Relaxed structures from a DFT study of interstitial Ar in LiNbO3 (R3c)

They can include metastable forms and reference structures, such as a clean host or a free molecule. Learned potentials proposed many of the starting structures, and made any amorphous part.

A periodic cell (ArLi38Nb38O114, charge +3, atomic moments summing to 0.9 μB), relaxed in r2SCAN with forces of up to 0.16 eV/Å left:
191
Lattice="7.7065 10.3818 4.6279 12.8441 -1.4831 -4.6279 -5.1376 11.8649 -4.6279" pbc="T T T"
O 6.153 10.51 -7.68
O 8.605 11.674 -7.657
O 8.347 8.924 -7.646
Li 5.176 8.996 -7.032
Li 10.243 8.9 -6.921
Li 7.728 13.337 -6.934
Nb 7.704 10.416 -6.251
Nb 10.233 14.819 -6.253
Nb 10.265 5.916 -6.187
Nb 2.539 10.335 -6.232
O 9.517 16.403 -5.468
O 12.19 3.034 -5.373
Ar 6.993 6.059 -5.448
O 11.864 9.007 -5.362
O 4.243 10.082 -5.359
O 12.12 11.888 -5.379
O 11.947 14.602 -5.437
O 11.812 17.919 -5.401
O 11.943 5.755 -5.342
O 4.716 7.314 -5.27
O 9.58 7.462 -5.312
O 1.492 9.047 -5.346
O 6.685 9.06 -5.346
O -0.928 10.212 -5.335
O 9.375 10.176 -5.344
O 1.925 11.894 -5.345
O 7.013 11.927 -5.343
O 4.19 13.44 -5.294
O 9.283 13.459 -5.344
O 6.879 14.643 -5.332
O 9.314 4.559 -5.243
Li 12.82 16.294 -5.185
Li 0.003 11.875 -4.652
Li 12.826 -1.476 -4.624
Li 10.382 2.927 -4.617
Li 12.885 7.397 -4.644
Li 5.128 11.867 -4.613
Li 10.219 11.853 -4.628
Li 7.691 16.281 -4.606
Li 2.247 7.418 -4.426
Li 7.848 7.859 -4.417
Nb 10.121 17.913 -4.106
Nb 12.764 13.197 -4.046
Nb 10.278 0.016 -3.908
Nb 12.839 4.435 -3.912
Nb -0.089 8.903 -3.906
Nb 10.332 8.944 -3.929
Nb -2.559 13.339 -3.928
Nb 2.59 13.331 -3.899
Nb 7.703 13.317 -3.888
Nb 15.386 17.805 -3.948
Nb 7.856 4.251 -3.767
Nb 5.184 9.022 -3.835
O 11.02 16.186 -3.363
O 3.612 3.117 -3.081
O 13.835 3.058 -3.067
O 6.085 4.275 -3.07
O 3.238 6.032 -3.086
O 13.518 5.99 -3.058
O 11.268 7.508 -3.051
O 6.199 7.579 -3.073
O 3.485 8.714 -3.066
O 13.729 8.727 -3.058
O 16.323 13.134 -3.057
O 11.16 13.171 -3.051
O -1.904 14.886 -3.061
O 13.504 14.87 -3.133
O 8.581 17.629 -3.054
O 13.636 17.61 -3.055
O 10.961 19.286 -3.08
O 8.623 -0.219 -3.015
O 5.851 1.525 -3.02
O 10.992 1.526 -3.015
O 11.16 4.227 -3.031
O 8.404 5.906 -2.993
O 0.943 7.569 -3.014
O -1.738 8.735 -3.011
O 8.678 8.747 -2.996
O 0.687 10.441 -3.04
O 16.085 10.449 -3.007
O 5.898 10.501 -2.989
O 11.018 10.455 -3.035
O -1.576 11.978 -3.049
O 3.582 11.964 -3.028
O 8.73 11.971 -3.031
O 13.836 12.024 -3.03
O 0.896 13.165 -3.041
O 6.031 13.174 -3.013
O 3.267 14.882 -3.033
O 8.335 14.888 -3.035
O 0.993 16.436 -3.047
O 6.119 16.432 -3.04
O 16.356 16.433 -3.035
O 3.458 17.617 -3.049
O 8.726 2.884 -2.931
Li 15.413 14.756 -2.932
Li 5.159 5.94 -2.363
Li 15.424 5.908 -2.414
Li -0.027 14.852 -2.388
Li 0.003 5.936 -2.29
Li 10.274 5.895 -2.309
Li 2.587 10.36 -2.296
Li 12.899 10.392 -2.268
Li 10.071 14.684 -2.317
Li 5.138 14.828 -2.302
Li 7.682 19.306 -2.277
Li 7.7 1.371 -2.212
Li 7.77 10.389 -2.246
Nb 12.455 16.161 -2.197
Nb 12.746 7.427 -1.666
Nb 0.044 11.805 -1.661
Nb 0.023 2.952 -1.597
Nb 5.159 2.966 -1.607
Nb 2.58 7.415 -1.587
Nb 7.723 7.398 -1.587
Nb 17.96 7.44 -1.618
Nb 5.14 11.906 -1.55
Nb 10.302 11.851 -1.578
Nb 15.431 11.912 -1.588
Nb 2.584 16.291 -1.626
Nb 7.659 16.326 -1.615
Nb 5.107 20.771 -1.604
Nb 10.344 2.929 -1.53
O 11.212 17.714 -1.212
O 4.466 4.513 -0.76
O 14.509 7.295 -0.767
O 11.862 15.018 -0.818
O 1.867 0.062 -0.728
O 4.152 1.613 -0.737
O 1.699 2.784 -0.74
O 6.829 2.766 -0.717
O 9.612 4.474 -0.715
O 6.731 6.043 -0.731
O 1.589 6.065 -0.716
O 11.866 6.053 -0.723
O 4.265 7.249 -0.743
O 9.411 7.224 -0.732
O 7.047 8.947 -0.714
O 1.911 8.979 -0.749
O 12.165 8.962 -0.735
O 17.291 8.969 -0.721
O 4.155 10.519 -0.712
O 9.298 10.506 -0.711
O 14.422 10.55 -0.728
O 19.559 10.509 -0.724
O 1.676 11.709 -0.721
O 6.822 11.703 -0.694
O 11.976 11.705 -0.706
O 17.095 11.709 -0.703
O 4.441 13.439 -0.714
O 9.619 13.417 -0.744
O 14.767 13.487 -0.705
O 1.59 14.952 -0.713
O 6.692 14.951 -0.719
O 9.322 16.108 -0.728
O 4.225 16.151 -0.688
O 1.889 17.843 -0.744
O 6.992 17.861 -0.703
O 4.108 19.412 -0.703
O 1.644 20.579 -0.715
Li 2.581 4.439 -0.004
Li 7.717 4.434 0.013
Li 5.142 8.906 0.014
Li 10.281 8.899 0.029
Li 15.415 8.978 -0.012
Li 7.732 13.345 0.017
Li 2.597 13.371 0.041
Li 12.874 13.419 -0.004
Li 5.097 17.802 0.038
Nb 5.14 5.927 0.687
Nb 10.267 5.945 0.714
Nb 2.571 10.402 0.723
Nb 7.704 10.385 0.723
Nb 12.851 10.395 0.722
Nb 5.183 14.831 0.723
Nb 10.282 14.84 0.699
O 3.474 5.738 1.57
O 5.807 7.456 1.601
O 10.954 7.472 1.603
O 3.558 9.023 1.575
O 8.698 9.015 1.591
O 13.861 9.009 1.572
O 6.026 10.202 1.593
O 11.181 10.202 1.599
O 8.403 11.925 1.588
O 6.147 13.467 1.597
O 8.625 14.654 1.582
O 5.802 16.388 1.617
Li 7.683 7.392 2.322
Li 5.139 11.874 2.335
Li 10.296 11.884 2.311

A periodic cell (ArLi16Nb16O48, charge +3, atomic moments summing to 0.9 μB), relaxed in r2SCAN with forces of up to 0.52 eV/Å left:
81
Lattice="-5.1376 -8.8986 0 -10.2753 0 0 -5.1376 -2.9662 -9.2559" pbc="T T T"
Li -12.766 -7.525 -9.167
Li -5.127 -2.97 -9.198
Li -10.231 -2.939 -9.159
Nb -15.177 -5.901 -8.663
Nb -10.375 -5.855 -8.569
Nb -17.992 -10.416 -8.502
Nb -12.82 -10.437 -8.529
O -6.938 -6.589 -7.927
Li -15.412 -8.96 -7.653
O -9.624 -7.513 -7.655
O -6.732 -5.279 -7.681
O -14.519 -10.662 -7.637
O -9.39 -10.581 -7.626
O -12.275 -8.857 -7.599
O -14.453 -7.286 -7.596
O -11.969 -6.137 -7.621
O -9.613 -4.473 -7.58
O -14.592 -4.387 -7.644
O -11.846 -2.862 -7.595
O -6.668 -2.813 -7.589
O -17.349 -8.909 -7.485
Li -10.547 -9.142 -6.915
Li -12.79 -4.481 -6.859
Li -7.882 -4.185 -6.739
Nb -8.253 -7.583 -6.434
Nb -5.057 -3.016 -6.202
Nb -10.313 -2.908 -6.17
Nb -12.85 -7.467 -6.132
Ar -16.151 -7.283 -5.431
O -8.363 -5.989 -5.439
O -10.912 -10.361 -5.313
O -11.152 -7.648 -5.294
O -13.527 -5.908 -5.277
O -11.255 -4.35 -5.312
O -6.115 -4.34 -5.319
O -13.707 -3.174 -5.263
O -8.626 -3.177 -5.291
O -16.08 -10.3 -5.232
O -8.691 -8.912 -5.231
O -13.821 -8.809 -5.19
Li -7.625 -1.569 -4.689
Li -10.244 -5.948 -4.601
Li -12.804 -1.522 -4.511
Li -4.964 -5.555 -4.356
Nb -10.272 -8.989 -3.852
Nb -12.741 -4.486 -3.89
Nb -7.663 -4.478 -3.896
Nb -15.276 -9.109 -3.708
O -9.346 -4.742 -3.081
O -11.985 -9.129 -2.995
O -6.774 -9.118 -3.015
O -9.559 -7.444 -3.002
O -11.824 -5.862 -2.959
O -6.638 -5.843 -3.036
O -6.991 -2.965 -2.99
O -14.723 -7.475 -2.937
O -4.138 -4.682 -2.93
O -12.133 -2.965 -2.942
O -9.269 -1.584 -2.858
O -4.138 -1.421 -2.95
Li -7.637 -7.471 -2.326
Li -12.855 -7.411 -2.27
Li -10.274 -3.158 -2.311
Li -5.078 -3.066 -2.309
Nb -10.197 -6.027 -1.613
Nb -7.619 -1.463 -1.592
Nb -5.137 -5.966 -1.547
Nb -2.556 -1.507 -1.545
O -10.798 -4.409 -0.788
O -13.49 -8.897 -0.673
O -8.379 -8.874 -0.674
O -6.124 -7.328 -0.661
O -13.716 -6.173 -0.677
O -8.559 -6.15 -0.672
Li -12.758 -4.497 -0.738
O -5.816 -4.399 -0.735
O -11.113 -1.684 -0.711
O -5.957 -1.636 -0.682
O -11.224 -7.269 -0.585
O -8.549 -2.907 -0.632
O -3.517 -2.87 -0.629

A periodic cell (ArLi16Nb16O48, charge +4), relaxed in HSE06 with forces of up to 0.25 eV/Å left:
81
Lattice="-5.1376 -8.8986 0 -10.2753 0 0 -5.1376 -2.9662 -9.2559" pbc="T T T"
Li -15.483 -11.832 -9.177
Li -20.442 -11.725 -9.228
Li -7.748 -7.385 -9.154
O -13.504 -7.832 -8.871
Nb -15.537 -5.699 -8.656
Nb -12.799 -10.657 -8.456
Nb -17.951 -10.34 -8.477
Nb -10.295 -5.939 -8.457
O -14.407 -7.45 -7.858
O -9.284 -10.704 -7.56
O -17.365 -8.843 -7.559
O -9.247 -7.224 -7.603
O -6.726 -6.151 -7.598
O -14.707 -4.473 -7.569
O -11.77 -2.759 -7.605
O -14.372 -10.633 -7.505
O -11.816 -9.213 -7.478
O -11.916 -6.202 -7.495
Li -12.768 -4.425 -7.508
O -9.678 -4.43 -7.54
O -6.679 -2.977 -7.527
Li -15.447 -8.994 -6.879
Li -9.939 -9.007 -6.918
Li -7.756 -4.517 -6.845
Nb -12.54 -7.861 -6.507
Nb -7.688 -7.366 -6.176
Nb -10.322 -2.987 -6.138
Nb -5.116 -2.963 -6.09
O -13.785 -8.686 -5.412
Ar -13.894 -5.927 -5.419
O -16.028 -10.318 -5.295
O -8.736 -8.676 -5.29
O -16.34 -7.618 -5.293
O -11.209 -7.627 -5.259
O -8.322 -5.864 -5.271
O -10.868 -10.391 -5.21
O -11.32 -4.271 -5.197
O -6.09 -4.292 -5.192
O -8.661 -3.182 -5.226
O -13.733 -3.122 -5.145
Li -7.67 -10.204 -4.705
Li -10.307 -5.91 -4.723
Li -12.867 -10.337 -4.573
Li -5.581 -6.01 -4.305
Nb -15.414 -8.854 -3.876
Nb -7.733 -4.371 -3.889
Nb -10.229 -8.808 -3.832
Nb -12.799 -4.139 -3.738
O -11.877 -9.068 -2.979
O -6.753 -9.057 -2.985
O -14.822 -7.286 -3
O -11.878 -5.727 -2.993
O -9.209 -1.217 -3.041
O -9.616 -7.338 -2.899
O -6.741 -5.667 -2.864
O -4.092 -4.588 -2.894
O -7.092 -2.933 -2.87
O -4.099 -1.28 -2.94
O -9.273 -4.652 -2.829
O -12.045 -2.79 -2.815
Li -7.64 -7.362 -2.368
Li -10.092 -2.859 -2.356
Li -12.922 -7.386 -2.328
Li -5.159 -2.963 -2.262
Nb -10.518 -5.838 -1.651
Nb -2.66 -1.401 -1.57
Nb -7.681 -1.336 -1.571
Nb -5.131 -5.929 -1.493
Li -7.609 -4.131 -1.194
O -8.818 -2.613 -0.762
O -13.474 -8.758 -0.665
O -8.402 -8.735 -0.671
O -10.966 -4.347 -0.686
O -5.716 -4.341 -0.68
O -11.272 -7.208 -0.648
O -6.168 -7.222 -0.63
O -13.787 -6.122 -0.595
O -3.559 -2.679 -0.615
O -6.144 -1.673 -0.555
O -11.257 -1.51 -0.571
O -8.76 -6.025 -0.296

A periodic cell (ArLi16Nb16O48, charge +3, net moment 1 μB), relaxed in HSE06 with forces of up to 0.20 eV/Å left:
81
Lattice="-5.1376 -8.8986 0 -10.2753 0 0 -5.1376 -2.9662 -9.2559" pbc="T T T"
Li -12.931 -7.353 -9.223
Li -5.137 -2.983 -9.215
Nb -15.453 -5.879 -8.566
Nb -17.985 -10.343 -8.529
Nb -12.835 -10.344 -8.516
Nb -10.31 -5.902 -8.549
O -9.358 -10.548 -7.658
O -17.373 -8.799 -7.688
O -14.834 -4.347 -7.685
O -9.572 -4.327 -7.71
O -11.847 -2.759 -7.701
O -14.543 -10.453 -7.647
O -12.246 -8.817 -7.631
O -9.285 -7.154 -7.643
O -14.416 -7.148 -7.625
O -11.905 -6.077 -7.639
O -6.773 -6.116 -7.641
O -6.761 -2.736 -7.587
Li -12.911 -4.394 -7.203
Li -15.466 -8.735 -7.143
Li -10.275 -8.847 -6.944
Li -7.615 -4.47 -6.923
Nb -10.063 -2.929 -6.458
Nb -12.859 -7.371 -6.224
Nb -7.723 -7.39 -6.24
Nb -5.12 -2.905 -6.23
O -16.174 -10.471 -5.382
O -8.746 -8.669 -5.368
O -16.34 -7.687 -5.377
O -13.411 -5.782 -5.389
O -11.014 -4.363 -5.428
O -13.711 -3.171 -5.409
O -8.605 -3.1 -5.37
O -10.879 -10.312 -5.314
O -13.883 -8.64 -5.286
O -11.215 -7.583 -5.349
Li -15.408 -5.965 -5.266
O -8.249 -5.845 -5.323
O -6.103 -4.235 -5.324
Li -7.893 -10.355 -4.66
Li -10.084 -5.991 -4.659
Li -12.781 -10.326 -4.592
Nb -15.558 -9.203 -4.159
Nb -12.392 -4.337 -4.242
Nb -10.309 -8.785 -3.943
Nb -7.681 -4.401 -3.872
O -14.761 -6.48 -3.332
O -6.761 -9.044 -3.054
O -9.676 -7.269 -3.054
O -11.9 -5.667 -3.056
O -9.338 -4.612 -3.05
O -12.171 -2.869 -3.114
O -9.298 -1.336 -3.072
O -4.081 -1.148 -3.051
O -11.893 -9.103 -3.003
Ar -4.436 -3.976 -3.034
O -7.085 -2.865 -3.01
O -6.734 -5.692 -2.877
O -14.764 -7.665 -2.795
Li -7.782 -7.409 -2.399
Li -10.294 -2.954 -2.282
Li -12.687 -7.335 -2.235
Li -5.372 -2.198 -2.222
Nb -10.268 -5.859 -1.597
Nb -7.832 -1.421 -1.587
Nb -2.575 -1.402 -1.599
Nb -5.296 -5.942 -1.395
O -11.326 -7.168 -0.757
O -13.847 -6.057 -0.751
O -13.531 -8.803 -0.701
O -8.357 -8.797 -0.701
O -8.669 -6.096 -0.688
O -10.93 -4.344 -0.73
O -8.752 -2.768 -0.715
O -3.622 -2.696 -0.747
O -11.223 -1.649 -0.727
O -6.171 -1.636 -0.675
O -6.171 -7.318 -0.594
O -5.858 -4.412 -0.566
Li -10.352 -8.839 -0.197
Li -2.585 -4.398 -0.054

A periodic cell (ArLi16Nb16O48, charge +2), relaxed in HSE06 with forces of up to 0.12 eV/Å left:
81
Lattice="-5.1376 -8.8986 0 -10.2753 0 0 -5.1376 -2.9662 -9.2559" pbc="T T T"
Li -13.404 -7.531 -9.085
Nb -12.877 -10.384 -8.596
Nb -17.997 -10.345 -8.572
Nb -15.513 -5.874 -8.56
Nb -10.341 -5.685 -8.542
O -9.667 -7.58 -8.33
O -12.299 -8.805 -7.755
O -14.495 -10.55 -7.697
O -9.365 -10.593 -7.724
O -17.441 -8.786 -7.681
O -14.498 -7.196 -7.651
O -11.919 -6.07 -7.682
O -14.815 -4.379 -7.703
O -9.562 -4.241 -7.686
O -6.716 -2.758 -7.712
O -11.86 -2.742 -7.696
O -6.818 -6.132 -7.642
O -9.356 -6.82 -7.171
Li -10.387 -8.955 -7.062
Li -15.413 -8.879 -7.082
Li -12.898 -4.418 -6.991
Li -7.664 -4.426 -6.938
Nb -10.248 -2.988 -6.274
Nb -5.139 -2.933 -6.285
Nb -12.883 -7.435 -6.249
Nb -7.612 -7.427 -6.144
O -16.12 -10.324 -5.412
O -10.9 -10.311 -5.41
O -13.84 -8.789 -5.421
O -11.251 -7.649 -5.37
O -13.488 -5.891 -5.385
O -11.273 -4.258 -5.396
O -6.163 -4.232 -5.412
O -13.802 -3.195 -5.365
O -8.665 -8.729 -5.344
O -16.246 -7.607 -5.313
O -8.269 -5.891 -5.286
O -8.666 -3.167 -5.335
Li -15.42 -5.85 -4.915
Li -12.779 -10.393 -4.675
Li -10.258 -5.95 -4.721
Li -2.668 -1.524 -4.68
Nb -15.459 -9.114 -4.057
Nb -10.286 -8.868 -3.972
Nb -12.846 -4.462 -3.962
Nb -7.683 -4.462 -3.939
O -11.891 -9.165 -3.063
O -6.727 -9.111 -3.051
O -14.538 -7.575 -3.144
O -9.666 -7.368 -3.077
O -11.82 -5.759 -3.094
O -6.608 -5.814 -3.135
O -12.245 -2.943 -3.062
O -7.025 -2.934 -3.072
O -9.28 -1.401 -3.075
O -4.101 -1.293 -3.108
O -9.3 -4.66 -3.03
O -4.207 -4.718 -3.042
Li -5.052 -2.907 -2.719
Li -12.643 -7.492 -2.369
Li -7.753 -7.412 -2.367
Li -10.304 -3.011 -2.316
Nb -4.954 -6.37 -1.98
Nb -10.312 -5.909 -1.657
Nb -7.773 -1.475 -1.631
Nb -2.633 -1.482 -1.641
O -13.773 -6.191 -0.852
Ar -6.351 -4.426 -0.921
O -13.508 -8.869 -0.759
O -8.357 -8.843 -0.774
O -6.113 -7.257 -0.835
O -11.32 -7.221 -0.767
O -8.679 -6.183 -0.773
O -3.7 -2.765 -0.782
O -10.92 -4.404 -0.746
O -8.736 -2.786 -0.729
O -11.274 -1.715 -0.738
O -6.116 -1.631 -0.673
Li -10.302 -8.768 -0.085
Li -2.691 -4.482 -0.145
Li -0.029 -0.007 -0.011

A periodic cell (ArLi16Nb16O48, charge +1, net moment 1 μB), relaxed in HSE06 with forces of up to 0.18 eV/Å left:
81
Lattice="-5.1376 -8.8986 0 -10.2753 0 0 -5.1376 -2.9662 -9.2559" pbc="T T T"
Li -15.338 -8.889 -8.67
Nb -17.943 -10.374 -8.568
Nb -10.215 -5.914 -8.554
Nb -12.734 -10.425 -8.512
Nb -15.351 -5.885 -8.539
O -9.3 -10.574 -7.687
O -14.456 -10.494 -7.668
O -17.177 -8.85 -7.719
O -9.21 -7.233 -7.661
O -6.737 -6.129 -7.715
O -9.58 -4.37 -7.685
O -6.646 -2.861 -7.657
O -11.79 -2.771 -7.7
O -12.163 -8.951 -7.574
O -14.485 -7.294 -7.638
O -11.816 -6.141 -7.65
O -14.705 -4.41 -7.615
Li -10.22 -8.858 -6.983
Li -12.744 -4.46 -7.03
Li -7.679 -4.485 -7.015
Li -15.366 -8.877 -6.567
Nb -12.806 -7.394 -6.277
Nb -7.648 -7.396 -6.277
Nb -10.205 -2.933 -6.265
Nb -5.105 -2.949 -6.257
O -10.874 -10.34 -5.369
O -8.656 -8.716 -5.401
O -11.179 -7.632 -5.399
O -8.254 -5.871 -5.4
O -13.427 -5.843 -5.443
O -11.22 -4.248 -5.392
O -8.585 -3.151 -5.374
O -13.706 -3.097 -5.371
O -15.988 -10.321 -5.343
O -13.821 -8.67 -5.34
O -16.308 -7.616 -5.341
O -6.071 -4.25 -5.342
Li -10.204 -5.942 -4.915
Li -17.905 -10.295 -4.666
Li -12.842 -10.325 -4.68
Li -15.333 -5.927 -4.693
Nb -12.855 -4.323 -4.052
Nb -10.226 -8.91 -3.98
Nb -15.373 -8.863 -3.894
Nb -7.628 -4.424 -3.947
O -9.606 -7.332 -3.17
O -4.152 -4.659 -3.154
O -11.856 -9.072 -3.077
O -11.91 -5.81 -3.144
O -6.652 -5.726 -3.055
O -9.323 -4.658 -3.11
O -9.207 -1.27 -3.088
O -4.099 -1.289 -3.06
O -6.733 -9.068 -3.036
O -14.712 -7.34 -3.034
O -12.153 -2.935 -3.044
O -7.043 -2.91 -3.032
Li -7.68 -7.389 -2.385
Li -5.086 -2.965 -2.358
Li -10.182 -2.896 -2.356
Li -12.852 -7.451 -2.349
Nb -10.463 -5.906 -1.962
Nb -5.014 -5.917 -1.638
Nb -2.518 -1.453 -1.595
Nb -7.636 -1.396 -1.646
O -13.38 -8.735 -0.775
O -11.208 -7.186 -0.784
O -8.801 -6.519 -0.8
O -10.765 -4.475 -0.767
O -5.324 -4.297 -0.834
O -8.855 -2.434 -0.755
O -8.305 -8.863 -0.684
O -6.103 -7.143 -0.688
O -13.673 -6.135 -0.746
O -3.439 -2.731 -0.672
O -11.199 -1.651 -0.681
O -6.047 -1.689 -0.715
Ar -7.751 -4.604 -0.647
Li -15.31 -8.889 -0.085
Li -10.226 -8.891 -0.056
Li -12.799 -4.411 -0.041

A periodic cell (ArLi16Nb16O48), relaxed in HSE06 with forces of up to 0.16 eV/Å left:
81
Lattice="-5.1376 -8.8986 0 -10.2753 0 0 -5.1376 -2.9662 -9.2559" pbc="T T T"
Nb -17.932 -10.369 -8.579
Nb -12.783 -10.382 -8.57
Li -15.339 -8.861 -8.631
Nb -15.365 -5.904 -8.559
Nb -10.21 -5.906 -8.55
O -9.307 -10.579 -7.697
O -14.484 -10.481 -7.662
O -17.183 -8.852 -7.702
O -9.218 -7.237 -7.652
O -6.743 -6.128 -7.712
O -9.567 -4.365 -7.694
O -11.798 -2.784 -7.699
O -6.665 -2.809 -7.694
O -12.185 -8.93 -7.599
O -14.487 -7.29 -7.623
O -11.79 -6.117 -7.608
O -14.716 -4.42 -7.625
Li -10.237 -8.872 -7
Li -12.762 -4.452 -6.991
Li -7.656 -4.447 -7.036
Li -15.379 -8.879 -6.554
Nb -12.805 -7.405 -6.284
Nb -7.66 -7.395 -6.272
Nb -5.084 -2.953 -6.275
Nb -10.215 -2.927 -6.273
O -10.876 -10.337 -5.379
O -8.646 -8.732 -5.405
O -11.178 -7.648 -5.403
O -13.421 -5.862 -5.432
O -8.27 -5.878 -5.394
O -11.223 -4.249 -5.4
O -6.095 -4.247 -5.376
O -13.728 -3.134 -5.371
O -8.596 -3.149 -5.384
O -16 -10.324 -5.341
O -13.821 -8.68 -5.343
O -16.31 -7.61 -5.336
Li -10.226 -5.951 -4.85
Li -17.921 -10.347 -4.652
Li -12.846 -10.335 -4.701
Li -15.329 -5.895 -4.705
Nb -10.233 -8.932 -3.994
Nb -12.788 -4.406 -3.998
Nb -7.63 -4.415 -3.953
Nb -15.375 -8.856 -3.893
O -9.583 -7.356 -3.199
O -4.15 -4.677 -3.166
O -11.854 -9.061 -3.068
O -11.843 -5.798 -3.123
O -6.649 -5.722 -3.068
O -9.305 -4.647 -3.106
O -12.142 -2.941 -3.053
O -7.036 -2.894 -3.061
O -9.207 -1.277 -3.113
O -4.104 -1.311 -3.07
O -6.732 -9.062 -3.031
O -14.691 -7.349 -3.033
Li -7.671 -7.378 -2.377
Li -5.072 -2.976 -2.381
Li -10.191 -2.93 -2.37
Li -12.798 -7.403 -2.323
Nb -10.277 -5.977 -1.853
Nb -5.014 -5.908 -1.655
Nb -2.521 -1.466 -1.595
Nb -7.658 -1.387 -1.65
O -13.41 -8.745 -0.776
O -11.302 -7.187 -0.766
O -8.852 -6.532 -0.799
O -5.259 -4.294 -0.843
O -8.914 -2.397 -0.789
O -8.317 -8.92 -0.671
O -6.13 -7.132 -0.722
O -13.695 -6.146 -0.73
O -10.75 -4.479 -0.734
O -3.423 -2.75 -0.661
O -6.066 -1.697 -0.712
O -11.214 -1.64 -0.666
Ar -7.653 -4.447 -0.62
Li -15.35 -8.877 -0.067
Li -10.242 -8.859 -0.074
Li -12.78 -4.425 -0.076

A periodic cell (ArLi16Nb16O48, charge -1, net moment 1 μB), relaxed in HSE06 with forces of up to 0.16 eV/Å left:
81
Lattice="-5.1376 -8.8986 0 -10.2753 0 0 -5.1376 -2.9662 -9.2559" pbc="T T T"
Li -15.385 -8.873 -8.654
Nb -17.908 -10.405 -8.635
Nb -12.791 -10.376 -8.57
Nb -15.348 -5.931 -8.611
Nb -10.211 -5.902 -8.549
O -9.305 -10.572 -7.688
O -14.487 -10.482 -7.658
O -17.207 -8.854 -7.67
O -9.23 -7.235 -7.652
O -6.748 -6.125 -7.692
O -9.56 -4.367 -7.691
O -11.791 -2.801 -7.688
O -6.676 -2.804 -7.7
O -12.18 -8.924 -7.609
O -14.472 -7.301 -7.619
O -11.797 -6.107 -7.612
O -14.75 -4.436 -7.571
Li -10.228 -8.882 -6.998
Li -12.776 -4.455 -6.988
Li -7.643 -4.45 -7.037
Li -15.377 -8.877 -6.561
Nb -12.816 -7.406 -6.289
Nb -7.626 -7.393 -6.317
Nb -10.225 -2.928 -6.271
Nb -5.037 -2.948 -6.332
O -10.884 -10.333 -5.375
O -8.649 -8.704 -5.383
O -11.185 -7.643 -5.412
O -13.42 -5.864 -5.423
O -8.269 -5.878 -5.384
O -11.215 -4.26 -5.389
O -13.704 -3.133 -5.369
O -8.605 -3.144 -5.387
O -16.005 -10.323 -5.339
O -13.817 -8.688 -5.341
O -16.297 -7.605 -5.332
O -6.097 -4.192 -5.329
Li -10.21 -5.97 -4.847
Li -17.92 -10.333 -4.663
Li -12.832 -10.348 -4.695
Li -15.331 -5.878 -4.717
Nb -10.223 -8.967 -4.041
Nb -12.788 -4.4 -3.993
Nb -7.601 -4.447 -4.011
Nb -15.375 -8.849 -3.891
O -9.625 -7.377 -3.168
O -4.152 -4.668 -3.162
O -11.856 -9.067 -3.059
O -11.854 -5.791 -3.106
O -6.64 -5.735 -3.067
O -9.313 -4.655 -3.097
O -9.222 -1.274 -3.111
O -4.098 -1.331 -3.076
O -6.735 -9.058 -3.032
O -14.681 -7.348 -3.028
O -12.129 -2.939 -3.048
O -7.089 -2.905 -3.016
Li -7.69 -7.39 -2.377
Li -5.102 -2.981 -2.399
Li -10.17 -2.932 -2.361
Li -12.78 -7.412 -2.312
Nb -10.235 -5.946 -1.898
Nb -5.018 -5.906 -1.652
Nb -7.618 -1.402 -1.693
Nb -2.532 -1.472 -1.598
O -13.417 -8.738 -0.765
O -8.85 -6.527 -0.791
O -5.273 -4.293 -0.84
O -8.328 -8.918 -0.68
O -11.304 -7.16 -0.726
O -6.129 -7.137 -0.723
O -13.702 -6.13 -0.73
O -10.763 -4.459 -0.711
O -3.422 -2.76 -0.658
O -8.92 -2.352 -0.748
O -6.043 -1.694 -0.715
O -11.231 -1.629 -0.663
Ar -7.668 -4.428 -0.635
Li -15.332 -8.885 -0.08
Li -10.242 -8.848 -0.085
Li -12.77 -4.436 -0.06

A periodic cell (ArLi16Nb16O48, charge +4), relaxed in DD-RSH-CAM with forces of up to 0.29 eV/Å left:
81
Lattice="-5.1376 -8.8986 0 -10.2753 0 0 -5.1376 -2.9662 -9.2559" pbc="T T T"
Li -15.499 -11.827 -9.165
Li -20.442 -11.727 -9.227
Li -7.749 -7.405 -9.137
O -13.545 -7.85 -8.997
Nb -15.524 -5.723 -8.655
Nb -12.802 -10.648 -8.454
Nb -17.952 -10.344 -8.474
Nb -10.289 -5.936 -8.456
O -14.329 -7.453 -7.896
O -9.273 -10.711 -7.558
O -17.383 -8.85 -7.564
O -9.233 -7.207 -7.608
O -6.696 -6.178 -7.594
O -14.719 -4.489 -7.575
O -11.766 -2.749 -7.609
O -14.361 -10.683 -7.496
O -11.873 -9.171 -7.495
O -11.903 -6.216 -7.498
Li -12.775 -4.427 -7.534
O -9.697 -4.443 -7.532
O -6.659 -2.946 -7.529
Li -15.425 -9 -6.895
Li -9.948 -9.034 -6.935
Li -7.741 -4.509 -6.823
Nb -12.529 -7.843 -6.477
Nb -7.695 -7.369 -6.18
Nb -10.321 -2.986 -6.13
Nb -5.121 -2.963 -6.087
O -13.796 -8.661 -5.424
Ar -13.914 -5.918 -5.42
O -16.013 -10.326 -5.289
O -8.734 -8.667 -5.289
O -16.358 -7.642 -5.288
O -8.292 -5.872 -5.27
O -10.847 -10.385 -5.226
O -11.199 -7.633 -5.244
O -11.33 -4.253 -5.192
O -6.109 -4.266 -5.196
O -8.682 -3.211 -5.209
O -13.749 -3.142 -5.138
Li -7.674 -10.197 -4.724
Li -10.325 -5.898 -4.733
Li -12.887 -10.335 -4.554
Li -5.625 -6.034 -4.333
Nb -15.419 -8.85 -3.876
Nb -7.74 -4.373 -3.866
Nb -10.215 -8.815 -3.824
Nb -12.802 -4.126 -3.732
O -9.192 -1.197 -3.052
O -11.858 -9.088 -2.977
O -6.726 -9.059 -2.97
O -14.835 -7.284 -3.003
O -11.865 -5.701 -2.998
O -9.628 -7.349 -2.897
O -6.722 -5.663 -2.883
O -4.072 -4.587 -2.881
O -7.108 -2.938 -2.867
O -4.076 -1.255 -2.934
O -9.263 -4.675 -2.818
O -12.065 -2.78 -2.813
Li -7.629 -7.357 -2.385
Li -12.932 -7.372 -2.32
Li -10.084 -2.846 -2.337
Li -5.166 -2.981 -2.246
Nb -10.524 -5.841 -1.652
Nb -2.651 -1.407 -1.557
Nb -7.682 -1.321 -1.577
Nb -5.131 -5.925 -1.5
Li -7.548 -4.038 -1.131
O -8.82 -2.59 -0.774
O -13.466 -8.763 -0.663
O -8.367 -8.742 -0.658
O -11.3 -7.199 -0.663
O -10.959 -4.358 -0.691
O -5.686 -4.332 -0.696
O -6.181 -7.187 -0.629
O -13.807 -6.146 -0.592
O -3.569 -2.654 -0.608
O -6.164 -1.689 -0.553
O -11.262 -1.547 -0.563
O -8.828 -6.076 -0.269
